DFT results

Calculations on LaAuSn2 in P21/m with DFT (r2SCAN) yield an elastic constant (C44) of 33.6 GPa, an elastic constant (C55) of 41.6 GPa, an elastic constant (C66) of 35.4 GPa, an elastic constant (C15) of -9.4 GPa, an elastic constant (C25) of 13.1 GPa and an elastic constant (C35) of -28.6 GPa.
Calculations on Al2CaO16Si6 in P1 with DFT (r2SCAN) yield an electron density of states mass of 0.57 m_e, an effective density of conduction states at 300 K of 1.1e+19 per cm³, a distance to the next conduction band of 1.32 eV, a hole mass of 10 m_e, a hole density of states mass of 15 m_e and an effective density of valence states at 300 K of 1.5e+21 per cm³.
With DFT (r2SCAN), we obtain for Ag3AsSe3 in R3c a formation energy of -0.14 eV per atom. When it is measured, the formation enthalpy is -102 kJ/mol (at 298 K, by electromotive force measurements).
Calculations on Ra2CmRuO6 in Fm-3m with DFT (r2SCAN) yield a net moment of 4 μB per formula unit and a magnetisation of 0.30 T.
Calculations on La3Zn2Ga4 in C2/m with DFT (r2SCAN) yield a plasma frequency of 2.59 eV, a rms Fermi velocity of 3.30 ×10⁵ m/s, a resistivity times mean free path of 27.0 ×10⁻¹⁶ Ω m², a lowest plasma frequency of 2.02 eV, a highest plasma frequency of 2.89 eV and a resistivity times mean free path along best axis of 21.9 ×10⁻¹⁶ Ω m².
Calculations on B6Gd in Pm-3m with DFT (r2SCAN) yield an absorption of a small sphere in water (400 to 700 nm) of 19 μm²/μm³ and an absorption of a small sphere in water (700 to 1350 nm) of 14 μm²/μm³.
Calculations on natrochalcite-type Co2H3Mo2NaO10 with r2SCAN+U yield a bulk modulus of 64 GPa.
Calculations on Hf2ScZr in R3m with DFT (r2SCAN) yield a volume of 23.1 Å³ per atom.